At the MACE-MPA-0 (machine-learned potential) level, Ca2AuPd [P4/mmm] (remark: without LO-TO splitting) shows a highest-frequency Γ mode without LO–TO splitting of 179 1/cm.
According to r2SCAN meta-GGA, Ta2NbAsP2 [Amm2] (-3% uniaxial strain parallel to [001]) has a cell parameter a of 3.383 Å, a lattice parameter b of 10.16 Å, a cell length c of 5.639 Å, a theoretical density of 10.14 g cm⁻³, an average nearest-neighbor distance of 2.538 Å and a distance from phosphorus to the closest atom in its first coordination shell of 2.522 Å.
At the evGW@r2SCAN level, Li2H4O2BrI [Pmm2] (+0.5% uniaxial strain parallel to [001]) shows a calculated band gap E_g of 7.2 eV.
According to SevenNet-l3i5 (machine-learned potential), orthorhombic LaGaO3 [Pnma] has an average volume per atom of 12 Å³/atom. In the lab, LaGaO3 (Pnma) shows a volume of 11.74 Å³/atom (diffraction).